Calculated properties

Calculations on Cd6Te5Se in Cm (+2.25% biaxial strain in the (010) plane) with DFT (r2SCAN) yield a volume of 35.0 Å³ per atom. With MACE-MPA-0 (machine-learned potential), we obtain for Fe₃Al₂Pb in P-6m2, #187 (remark: without LO-TO splitting) a highest zone-center phonon of 298 cm⁻¹. With DFT (PBEsol), we obtain for InGaN2 in R-3m (-0.8% biaxial strain in the (10-10) plane) (remark: without LO-TO splitting) a highest zone-center phonon of 574 cm⁻¹. With DFT (PBEsol), we obtain for ordered AlP₀.₇₅Sb₀.₂₅ in R3m, #160 (uniaxial strain ε = +1.2% along [0001]) a density of states within about 0.2 eV of the Fermi level of 0.062 states/eV per atom, an energy relative to the unstrained cell of 1.272 meV/atom and a uniaxial stress, positive in tension of 1.527 GPa. Calculations on ordered Sr₀.₂₅Ca₀.₇₅F₂ in Pm-3m, #221 with DFT (r2SCAN) yield a volume of 14.1 Å³ per atom. Calculations on CaZn4O5 in I4/mmm with hybrid DFT (HSE06) yield a volume of 10.6 Å³ per atom. With SevenNet-l3i5 (machine-learned potential), we obtain for Ta2NbW5 in P-4m2 (remark: without LO-TO splitting) a highest zone-center phonon of 201 cm⁻¹. Calculations on Cu2CdSiSe3Te in Cm with DFT (PBEsol) yield an electron effective mass of 0.05 electron masses. Calculations on Ti₆MoSn in Pm-3, #200 with PET-MAD-S 1.6 (machine-learned potential) yield a lowest optical phonon at the zone centre (negative if imaginary) of 109.7 cm⁻¹. Calculations on tristrontium dibismuthide in R-3, #148 with r2SCAN+D4 (remark: doubtful: it includes the strain energy of another functional's geometry) yield a formation energy of -1.11 eV per atom. With DFT (PBEsol), we obtain for ordered Cs₀.₅Rb₁.₅NiO₂ in Amm2, #38 (remark: without LO-TO splitting) a highest zone-center phonon of 839 cm⁻¹. With hybrid DFT (HSE06), we obtain for WAlS4 in P21/c (remark: doubtful: a missing or small moment may come from starting with too little spin, or none) a calculated band gap of 0.00 eV. With DFT (r2SCAN), we obtain for YAgNiGe₂ in I-4m2, #119 a density of 7.518 g/cm³, a mean distance to the nearest neighbour of 2.598 Å, a lattice constant a of 4.116 Å, a lattice constant c of 10.45 Å and a mean distance from the Ag site to its 4 nearest neighbours of 2.487 Å. With DFT (r2SCAN), we obtain for Cd₃Zn₄S₆Se in R3m, #160 a volume of 22.4 Å³ per atom. With DFT (LDA), we obtain for Sn₄Pb₂SiC in I-4, #82 a volume of 26.4 Å³ per atom. With DFT (r2SCAN), we obtain for HfPdNi2Ge2 in P4mm (+1% biaxial strain in the (001) plane) a volume of 14.8 Å³ per atom. Calculations on HfSi₄C₅ in Cm, #8 (cell parameters taken from GeSi₄C₅) with PET-OMat-S (machine-learned potential) (remark: doubtful: a control may not isolate what it is meant to, or may not be quite as described; without LO-TO splitting) yield a highest zone-center phonon of 934 cm⁻¹. Calculations on Mo₃Co₃Al₂ in R32, #155 with EAM (force field) yield a lowest optical phonon at the zone centre (negative if imaginary) of 87.90 cm⁻¹. Calculations on SrO2 in Cmcm (-1% biaxial strain in the (001) plane) with r2SCAN+D3(BJ) yield a static dielectric constant of 6.3. With DFT (r2SCAN), we obtain for ordered Zr₀.₅Ti₁.₅PSe₂ in Pm, #6 (remark: doubtful: it includes the strain energy of another functional's geometry) a formation energy of -1.34 eV per atom. Calculations on Ca₃Ag₂Si in P4/mmm, #123 with DFT (PBEsol) yield a lowest optical phonon at the zone centre (negative if imaginary) of 67.45 cm⁻¹. With PET-MAD-S 1.6 (machine-learned potential), we obtain for Ti₃Pd₅ in P4/mmm, #123 (-1.6% (110) biaxial strain) an energy relative to the unstrained cell of 8.090 meV/atom and a mean in-plane stress, positive in tension of -5.443 GPa. Calculations on VTiCN in R3m, #160 with rev-vdW-DF2 yield a density of states within about 0.2 eV of the Fermi level of 0.430 states/eV per atom, a mean Fermi velocity of 4.173 10⁵ m/s, a Drude plasma energy (mean over directions) of 4.941 eV, a Drude plasma energy (in the basal plane) of 5.352 eV, a Drude plasma energy (along c) of 3.993 eV and a resistivity times mean free path, ρλ (mean over directions) of 9.490 10⁻¹⁶ Ω m². Calculations on ordered Zn₀.₅Cd₀.₅Br₂ in P222₁, #17 with DFT (r2SCAN) yield a density of 4.203 g/cm³, a mean distance to the nearest neighbour of 2.489 Å, a lattice constant a of 5.936 Å, a lattice constant b of 11.27 Å and a mean distance from the Br site to its 2 nearest neighbours of 2.522 Å. With SevenNet-l3i5 (machine-learned potential), we obtain for Y₂CrN in R-3m, #166 (+1.5% (0001) biaxial strain) a lowest optical phonon at the zone centre (negative if imaginary) of 101.7 cm⁻¹. With DFT (r2SCAN), we obtain for LaTaN₂O in Ima2, #46 a volume of 13.3 Å³ per atom. Calculations on Ba₂MgSe₂Cl₂ in I4/mmm, #139 with DFT (PBEsol) yield a lowest optical phonon at the zone centre (negative if imaginary) of -35.44 cm⁻¹, a mean electronic relative permittivity of 4.401, a long-wavelength refractive index (mean over directions) of 2.098 and a birefringence (extraordinary less ordinary index) of -0.126. With vdW-DF3-opt2, we obtain for Sr₆ZrO₈ in Fm-3m, #225 a volume of 17.3 Å³ per atom. Calculations on Ba₂NiPt₂ in P-3m1, #164 with DFT (PBEsol) yield a volume of 30.8 Å³ per atom. Calculations on ordered Mg₀.₂₅Cd₀.₇₅S₀.₇₅Se₀.₂₅ in Cm, #8 with DFT (PBEsol) yield a calculated band gap of 1.24 eV. Calculations on hexagonal close-packed nickel (under +4.5% shear between [1-100] and [11-20]) with MGGAC yield a density of states within about 0.2 eV of the Fermi level of 1.027 states/eV per atom, a mean Fermi velocity of 3.628 10⁵ m/s, a spin polarisation near the Fermi level of -73.31 % and a largest spin moment on one atom of 0.719 μB. As measured, unstrained Ni (Fm-3m) has an ordered moment of 0.6 μB (for Ni, reduced to saturation at 0 K). With DFT (r2SCAN), we obtain for BaRh₂Zn₃ in P6/mmm, #191 a lattice constant a of 5.834 Å, a lattice constant c of 3.839 Å, a density of 7.914 g/cm³ and a mean distance to the nearest neighbour of 2.689 Å.